Crystal & Space group & System & Functional & Remark & Result & observed \\
\hline
Pt2BP7F24(021) surface & Pm & - & r2SCAN+rVV10 & - & specific surface energy 0.10 J/m² & - \\
CsGdO2 & P63/mmc & - & r2SCAN+rVV10 & - & shear modulus 43 GPa; modulus of elasticity in tension 110 GPa & - \\
Pt4CuCs7Br8Cl16 & Cm & - & HSEsol & - & average volume per atom 32.2 Å³/atom & - \\
SnCaSiO5 & C2/c & - & r2SCAN+rVV10 & - & average volume per atom 12.1 Å³/atom & volume 12.13 Å³/atom (300 K, diffraction) \\
CsTa12Ge3C6Se6 & P-62m & - & r2SCAN & - & ΔEf -0.79 eV/atom & - \\
ScGa3N4 & Cmc21 & - & HSE06 & - & ΔEf -0.82 eV/atom & - \\
NbScN2 & P63/mmc & - & HSEsol & - & calculated band gap Eg 0.35 eV & - \\
CsMoS2O8 & P-3 & - & r2SCAN+U & the magnetic order is undecided & maximum atomic magnetic moment μ_max 1.80 μB; Js 0.18 T; energy of the lowest non-ferromagnetic order relative to the ferromagnetic state 0.0 meV per magnetic atom & - \\
Sn4Al7Mg4Na15O30 & C2 & - & r2SCAN & - & average volume per atom 10.4 Å³/atom & - \\
In16PbSe7S16(100) surface & Cmm2 & - & r2SCAN & perhaps lowered by a distortion & specific surface energy 0.44 J/m² & - \\
Ru7Co & P-6m2 & - & r2SCAN & - & bulk modulus K 313 GPa & - \\
YLu2SiC & Cmcm & He at an interstitial site & r2SCAN & in a cell of 20 atoms & binding energy Eb of one inserted He atom -1.38 eV; volume occupied by a single inserted He atom 1.3 Å3 & - \\
AgMgBeAlSe4 & I-4 & - & r2SCAN+rVV10 & - & calculated band gap Eg 2.71 eV & - \\
Al13AsP10S3 & P3 & - & DD-r2SCANH with spin-orbit coupling & - & Eg^dir − Eg (DD-r2SCANH) 0.06 eV & - \\
NaSiBO4 & Cc & - & r2SCAN & - & calculated minimum vertical gap between the valence and conduction bands 6.51 eV & - \\
Ir5Fe3 & Cmmm & - & r2SCAN & - & calculated band gap Eg 0.00 eV & - \\
Pd5Tl3 & Pmma & - & revTPSS & - & ΔEf -0.22 eV/atom & - \\
SrBaSiO4(100) surface & Pnma & - & r2SCAN & - & specific surface energy 0.95 J/m² & - \\
Al3CrMoSi & Pc & - & PBEsol & - & maximum atomic magnetic moment μ_max 0.95 μB; Js 0.00 T; spin polarization ratio at the Fermi energy (absolute value) 0.00 %; energy of the lowest non-ferromagnetic order relative to the ferromagnetic state -6 meV per magnetic atom & - \\
Ag4Zn2Br7Cl & P-43m & - & r2SCAN & - & crystal density 5.25 g/cm³; formation energy ΔEcp relative to the most competing phases 27 meV atom⁻¹; E_coh 2.50 eV/atom & - \\
Nb2RePtB5 & P-3m1 & (01-17) surface & r2SCAN & - & specific surface energy 1.75 J/m² & - \\
BeCdTe2 & Pna21 & start: r²SCAN & GW (G0W0@r2SCAN) & - & calculated band gap Eg 3.12 eV & - \\
Be8Cu4Pt4H & P4/mmm & NM calculation & r2SCAN & - & crystal density 10.70 g/cm³; E_coh 4.55 eV/atom; density of states at the Fermi level 0.285 per eV per atom & - \\
SrSeO3 & P21/c & - & r2SCAN+rVV10 & - & calculated band gap Eg 4.86 eV & - \\
perovskite NdCuO3 & Pnma & - & r2SCAN & 4f moments left out & magnetic moment per atom 0.00 μB per atom & - \\
ReW5Si12 & Cmme & - & r2SCAN & with spin-orbit coupling & formation energy ΔEcp relative to the most competing phases 31 meV atom⁻¹ & - \\
CdLi4Ge2TeSe6 & Cc & - & r2SCAN+rVV10 & - & magnetic moment per atom 0.00 μB per atom & - \\
ZnB2O4 & I-42d & - & r2SCAN+rVV10 & - & ΔEf -2.34 eV/atom & - \\
LiTeOF5 & P1 & - & r2SCAN+rVV10 & - & average volume per atom 12.2 Å³/atom & - \\
Zr3LaN5(113) surface & P2/m & - & r2SCAN & perhaps lowered by a distortion & specific surface energy 0.90 J/m² & - \\
chalcopyrite LiInSe2 & I-42d & - & HSE06+D3 & - & calculated minimum vertical gap between the valence and conduction bands 2.72 eV; calculated band gap with SOC 2.59 eV; crystal density 4.70 g/cm³; formation energy ΔEcp relative to the most competing phases -46 meV atom⁻¹ & LiInSe2 (Pna21): band gap 2.86 eV; LiInSe2 (orthorhombic, Pna21): band gap 2.86 eV (direct), density 4.47 g/cm³ \\
ordered Ga1.125Al0.875O3 & P1 & - & r2SCAN & - & bulk modulus K 208 GPa & - \\